formula	symmetry	case	functional	result	observed
Co$_2$AgNi$_5$	P2	-0.75% (001) biaxial strain	r2SCAN	a-axis lattice constant 4.269 angstrom; cell length b 5.118 angstrom; c-axis lattice parameter 4.342 angstrom; ρ 9.518 g/cm³; average distance from each atom to its closest neighbor 2.443 angstrom; smallest first-neighbour distance of silver 2.528 angstrom	-
Tl$_2$Cu$_2$ZrSe$_4$	C2/m	-	r2SCAN	atomic volume 24 A^3/atom	-
TiScBr6	R-3	-	GAM	atomic volume 30 A^3/atom	-
3R-MoSe$_2$	-	uniaxial strain ∥ [0001]: -2%	LDA	electron effective mass 0.56 m_0	MoSe2 (1H monolayer, P63/mmc): electron mass 0.8 m_e (monolayer, temperature dependence of Shubnikov-de Haas oscillation amplitude)
Fe3Co4Pd	Pm	+1.5% biaxial strain in the (001) plane, other dimensions held	PBEsol	magnetization M 1.9 Bohr magnetons per atom	-
Mg$_2$Cd$_3$SeTe$_4$	Cm	-	GW (G0W0@r2SCAN)	calculated E$_g$ (direct) 2.342 eV	-
rutile RuO$_2$	-	-	MACE-MPA-0 (machine-learned potential)	Voigt–Reuss–Hill shear modulus 71.18 GPa; polycrystalline Young's modulus (Hill) 193.3 GPa; single-crystal elastic constant C11 261.3 GPa; single-crystal elastic constant C12 187.9 GPa; single-crystal elastic constant C13 203.8 GPa; single-crystal elastic constant C33 368.5 GPa	-
BeHg$_3$S$_4$	P$\bar{4}$3m	-1.2% (001) biaxial strain	r2SCAN	electron effective mass 0.12 m_0	-